Calculated properties

MACE-MPA-0 (machine-learned potential) run on Mg2CdZn5O8 (R3m), point defect Va_O^0 (site 8 of 8), 48-atom supercell, elemental reference states finished: defect formation enthalpy ΔH_f = 2.33 eV
r2SCAN+SOC run on LaYRuCu (F-43m), (110) surface, 7.3 Å film finished: calculated band gap = 0.00 eV
DFT-LDA run on MnCu2Al Heusler alloy, (110) face, 4.1 Å thin film finished: D(E) averaged from about 0.2 eV below to about 0.2 eV above E_F = 0.539 states/eV per atom, maximum local spin moment = 4.183 μB
DFT (PBEsol) run on ScNi5 (P6/mmm) finished: a-axis length = 4.677 Å, c = 3.906 Å [observed: a = 4.69, c = 3.887 Å (diffraction)]
HSE06 hybrid DFT run on LaZrNi8B2 (P6/mmm), point defect La_Ni^0 (6-fold site), 36-atom supercell, elemental reference states (remark: doubtful: it includes the strain energy of another functional's geometry) finished: defect formation enthalpy ΔH_f = 1.09 eV
r2SCAN meta-GGA run on Pd3Cu3Sn2 (Pmm2), point defect Cu_Pd^0 (site 2 of 2), 32-atom supercell, elemental reference states finished: defect formation enthalpy ΔH_f = 0.67 eV
DFT (PBEsol) run on Pd2NiSn4 (R-3m) finished: D(E) averaged from about 0.4 eV below to about 0.4 eV above E_F = 0.382 states/eV per atom
r2SCAN meta-GGA run on In3GaSe3S, neutral Se vacancy (site 3 of 3) in a sheet, 32-atom cell, from the pure elements finished: defect formation enthalpy ΔH_f = 2.14 eV
PET-OMat-S (machine-learned potential) run on CrRh7 (Fm-3m), point defect Va_Cr^0, supercell of 32 atoms, under rhodium-rich conditions finished: defect formation enthalpy ΔH_f = 1.16 eV
r2SCAN+SOC run on CuBi, point defect In_Bi (11-fold site) in a sheet, sublattice concentration 1/16 (remark: doubtful: it includes the strain energy of another functional's geometry) finished: substitution energy = 0.07 eV
r2SCAN meta-GGA run on La6Au3Cd2Cu10Sn9 (C2), close dopant pair finished: D(E) averaged from about 0.4 eV below to about 0.4 eV above E_F = 0.411 states/eV per atom
DFT (PBEsol) run on Ba3In2Ge4 (C2/m), point defect Sb_Ge (next to 3 In), sublattice concentration 1/12 finished: D(E) averaged from about 0.4 eV below to about 0.4 eV above E_F = 0.298 states/eV per atom
r2SCAN meta-GGA run on PtCu4 (I4/mmm), (110) surface, 5.8 Å film finished: mean nearest-neighbour (NN) spacing = 2.466 Å, film thickness measured between the outermost atomic centers = 3.911 Å, shortest nearest-neighbor distance = 2.423 Å
rev-vdW-DF2 run on ZnGeS3 (R-3) finished: E_form = -0.46 eV atom⁻¹
DFT (PBEsol) run on BaNiO3 (P63mc), point defect As_Ni, sublattice concentration 1/6 finished: a-axis length = 5.605 Å, c = 4.837 Å, ⟨d_NN⟩ (dopant site, 6-fold coordination) = 1.850 Å, atomic volume change ΔΩ/Ω_0 = 1.575 %
r2SCAN meta-GGA run on hexagonal YGaO3 (P63cm) (remark: doubtful) finished: harmonic mean of the directional hole effective masses = 1.689 m_0
HSE06 hybrid DFT run on In2Sn5 (Immm), (100) face, 6.7 Å thin film (remark: doubtful: it includes the strain energy of another functional's geometry) finished: surface formation energy = 0.26 J m⁻²
PET-OMat-S (machine-learned potential) run on ScRu2CoGa4 (R-3m), point defect Ir_Co, sublattice concentration 1/4 finished: substitution energy = -0.38 eV
HSE06 hybrid DFT run on SrAuF4 (I4/mcm), neutral Au-on-Sr antisite, 24-atom cell, from the pure elements (remark: doubtful: it includes the strain energy of another functional's geometry) finished: defect formation enthalpy ΔH_f = 9.76 eV
r2SCAN meta-GGA run on MnFe2PtPd2 (P-1) finished: net magnetization = 1.87 μ_B/atom
HSE06 hybrid DFT run on Mg3CdHgSeTe4 (Cm) finished: mean Cd–neighbor distance (4 nearest neighbors) = 2.830 Å, mean Mg–neighbor distance (4 nearest neighbors) = 2.758 Å
r2SCAN+rVV10 run on TaMoRh3Co3 (P-6m2), point defect Mo_Co^0, 24-atom supercell, elemental reference states finished: defect formation enthalpy ΔH_f = 0.65 eV
GAM run on Hf4N5 (I4/m), neutral N vacancy (5-fold site), 36-atom cell finished: D(E) averaged from about 0.4 eV below to about 0.4 eV above E_F = 0.211 states/eV per atom
HSE06 hybrid DFT run on NiCu2Al2 (Cm), (010) face, 7.1 Å thin film finished: calculated band gap = 0.00 eV